First-principles data

| Crystal | Symmetry | System | Method | Volume [Å³ per atom] | experimental value |
|---|---|---|---|---|---|
| Pt2Se6Ti | P-3m1 | - | GFN1-xTB (tight binding) | 19 | - |
| AsIn2P | P-4m2 | - | r²SCAN | 27 | - |
| Cl6CsKTe | F-43m | uniaxial strain ∥ [110]: +1% | PET-MAD-S 1.6 (machine-learned potential) | 31 | - |
| BInNP | P3m1 | - | GGA-PBE | 14 | - |
| Sr2MnCoO6 | Fm-3m | -2.4% uniaxial strain along [110] | GGA-PBE | 11 | - |
| B2F8LiNa | Amm2 | - | PET-MAD-S 1.6 (machine-learned potential) | 11 | - |
| CrN5Nb2Ta2 | C2/m | - | SevenNet-l3i5 (machine-learned potential) | 10 | - |
| Cd3Se2Te | P63mc | - | r²SCAN | 31 | - |
| MoO4Se | P2/m | external pressure of 7.5 GPa | GGA-PBEsol | 11 | - |
| CoFe2Mn | Imm2 | - | GGA-PBE | 11 | - |
| PbF4 (lead(IV) fluoride) | I4/mmm | external pressure of 4 GPa | r2SCAN+D3(BJ) | 13 | PbF4 (I4/mmm) at ambient pressure: volume = 14.48 Å³/atom (diffraction) |
| zinc blende gallium(III) antimonide | F-43m | - | SCAN | 28 | - |
| Ba2O6SnTi | P4/mmm | +3% (110) biaxial strain | SevenNet-0 (machine-learned potential) | 14 | - |
| GaInSeTe | R3m | +1.5% (0001) biaxial strain | PBE+D3(BJ) | 30 | - |
| GeO4Si | C2 | external pressure of 3 GPa | GGA-PBEsol | 14 | - |
| CaO2Zn | R-3m | external pressure of 12 GPa | PET-OMat-S (machine-learned potential) | 11 | - |
| GePdPtSi | Pmn21 | - | MACE-MPA-0 (machine-learned potential) | 16 | - |
| Hf2CN | C2 | +2.25% biaxial strain in the (001) plane | PET-OMAD-S (machine-learned potential) | 12 | - |
| AsB6N5 | Cm | external pressure of 12 GPa | GFN1-xTB (tight binding) | 7 | - |
| RuFe | Cmmm | - | LDA | 12 | - |
| CSiZr4 | Imma | +0.8% (001) biaxial strain | GGA-PBEsol | 20 | - |
| Ge3NbO8 | R-3m | external pressure of 2.5 GPa | GGA-PBEsol | 9 | - |
| In4SSeTe2 | P3m1 | P3m1 chemical order, 12% hetero-pairs | PET-OMAD-S+D3(BJ) (machine-learned potential) | 29 | - |
| Ge2HfO8Zr | I-4m2 | - | SevenNet-0 (machine-learned potential) | 12 | - |